TiV2AlC2 (P63/mmc, #194) by hybrid DFT (HSE06) → calculated energy gap 0.00 eV
CuSnCl3 (Pm) by DFT (LDA) → calculated energy gap 1.81 eV
TiAu4 (Pnma, #62) by hybrid DFT (HSE06) → calculated energy gap 0.00 eV
VSn3SSe7 (P3m1, #156) by PBEsol+DMFT → calculated energy gap 0.00 eV
Zn3SeTe2 (C222, #21), -1.5% biaxial strain in the (001) plane by DFT-PBEsol → calculated energy gap 0.41 eV
wolframite-type NiMoO4 (P2/c), +0.8% uniaxial strain along [010] by PBEsol+U → calculated energy gap 1.85 eV [expt.: unstrained NiMoO4 (P2/c): band gap = 1.7 eV (polycrystal, 295 K, optical reflectance edge)]
Cu2Se3 (R-3m, #166) by HSEsol → calculated energy gap 0.00 eV
Pd3Sb2S8 (P-3m1, #164), on the lattice of Pd3V2S8 by HSE06+D3(BJ) → calculated energy gap 0.79 eV
Ga4P3N (Pm-3m, #221), on the lattice of Ga4As3N by DFT (LDA) → calculated energy gap 0.00 eV
Bi2RuAlO6 (R-3m, #166), on the lattice of Bi2RuFeO6 by AM05 → calculated energy gap 0.00 eV
CaPdAl6 (P4/mmm) by HSE12s → calculated energy gap 0.00 eV
GeSi13 (Cm, #8), +1.6% uniaxial strain along [010], other dimensions held by DFT-PBEsol → calculated energy gap 0.37 eV
NbAu2 (P6/mmm), +1% biaxial strain in the (0001) plane by rMS-RPBEl → calculated energy gap 0.00 eV
monoclinic Cu2GeS3, +1.12% shear strain between [001] and [010] by hybrid DFT (HSE06) → calculated energy gap 1.44 eV [expt.: unstrained Cu2GeS3 (Cc): band gap = 1.65 eV (powder, 295 K, quantum-efficiency edge)]
FeRu3 (I4/mmm) by r²SCAN+rVV10 (remark: not the ground state) → calculated energy gap 0.00 eV
27H-SiC (P3m1), +1% biaxial strain in the (0001) plane by hybrid DFT (HSE06) → calculated energy gap 2.82 eV [expt.: unstrained SiC (hexagonal, P63mc): band gap = 3.0 eV (300 K)]